First-principles data

Crystal  Space group  Functional  Remark  Result  expt.
monoclinic Na$_3$MnSiO$_7$B  P2$_1$/m  r²SCAN+U  -  heat of formation -2.41 eV atom⁻¹  -
Sr2AgGe2  C2/m  DFT (r2SCAN)  -  incompressibility 42 GPa  -
tetragonal AuNi$_3$La$_2$As$_4$  P$\bar{4}$m2  DFT (r2SCAN)  -  optical reflectivity R at 450 nm 42 %; optical reflectivity R at 550 nm 45 %; optical reflectivity R at 633 nm 49 %; optical reflectivity R at 650 nm 49 %  -
hexagonal InMgCa  P$\bar{6}$2m  DFT (r2SCAN)  -  optical reflectivity R at 450 nm 60 %; optical reflectivity R at 550 nm 63 %; optical reflectivity R at 633 nm 67 %; optical reflectivity R at 650 nm 68 %  -
tetragonal In$_3$AuSr  I4mm  DFT (r2SCAN)  -  imaginary part of the interband dielectric function at 3 eV 13; imaginary part of the interband dielectric function at 5 eV 3.6  -
La2Mg3Ni2In  Cm  DFT (r2SCAN)  -  bare plasma frequency ω$_{pl}$ 2.58 eV; square root of the mean-square Fermi velocity 3.65 ×10⁵ m/s; ρλ 28.4 ×10⁻¹⁶ Ω m²; lowest plasma frequency ω$_p$ 1.79 eV; max. plasma freq. 3.31 eV; electrical resistivity times electron mean free path (ρ·λ) for transport along the best axis 18.3 ×10⁻¹⁶ Ω m²  -
Mg2AgZn3  R-3m  DFT (r2SCAN)  -  real relative permittivity (n² − k²) at 633 nm -21; absorptive part ε$_2$ of the complex permittivity for 633 nm light 29  -
rhombohedral Y$_2$AsSe  R$\bar{3}$m  DFT (r2SCAN)  -  imaginary part of the interband dielectric function at 3 eV 6.0; imaginary part of the interband dielectric function at 5 eV 8.1  -
Ti2GaN  R3m  DFT (r2SCAN)  -  single-crystal elastic constant C11 333 GPa; single-crystal elastic constant C12 77.5 GPa; single-crystal elastic constant C13 98.0 GPa; single-crystal elastic constant C33 314 GPa; single-crystal elastic constant C44 119 GPa; single-crystal elastic constant C14 -10.2 GPa  -
orthorhombic AlH$_3$  Cmcm  hybrid DFT (HSE06)  -  calculated bandgap energy 4.06 eV  AlH3 (R-3c): optical gap = 3.72 eV (powder, UV-vis diffuse reflectance absorption edge)
trigonal TlOsP$_2$O$_8$  P$\bar{3}$  DFT (r2SCAN)  -  separation of the two highest valence bands in the VBM spin channel 0.31 eV  -
tetragonal Rh$_5$Ni$_2$Cr  I4/mmm  DFT (r2SCAN)  metallic, and in good metals electrons carry most of the heat  ratio of bulk to shear moduli (K/G) 1.81; P-wave velocity V$_P$ 6.06 km/s; transverse acoustic velocity 3.42 km/s; average elastic wave velocity v$_m$ 3.80 km/s; Debye characteristic temperature 482 K; minimal lattice thermal conductivity (k$_{min}$) 1.3 W m⁻¹ K⁻¹  -
rhombohedral Pd$_{12}$Ti$_6$Mg  R$\bar{3}$  DFT (r2SCAN)  -  magnitude of C$_Q$(Ti) 2.61 MHz; highest-frequency Ti NQR line 0.515 MHz  -
Ba3Ca4Ag4  Immm  DFT (r2SCAN)  -  Fermi-level density of states 0.82 per eV per atom  -
tetragonal Nb$_2$TaGe  I$\bar{4}$  DFT (r2SCAN)  -  PDOS(E$_F$) of tantalum 5d orbitals per eV per atom of Ta 0.65; PDOS(E$_F$) of niobium 4d orbitals per eV per atom of Nb 0.81; PDOS(E$_F$) of germanium 4s orbitals per eV per atom of Ge 0.014; PDOS(E$_F$) of germanium 4p orbitals per eV per atom of Ge 0.11  -
orthorhombic Ga$_6$Fe$_6$Mn  Immm  DFT (r2SCAN)  -  3d-projected electron count per Mn site in the occupied bands 5.6; manganese 3d band centre (filled states only, Fermi level at zero) -3.06 eV; 3d-projected electron count per Fe site in the occupied bands 6.8; iron 3d band centre (filled states only, Fermi level at zero) -2.54 eV; 4s-projected electron count per Ga site in the occupied bands 1.2; gallium 4s band centre (filled states only, Fermi level at zero) -6.78 eV  -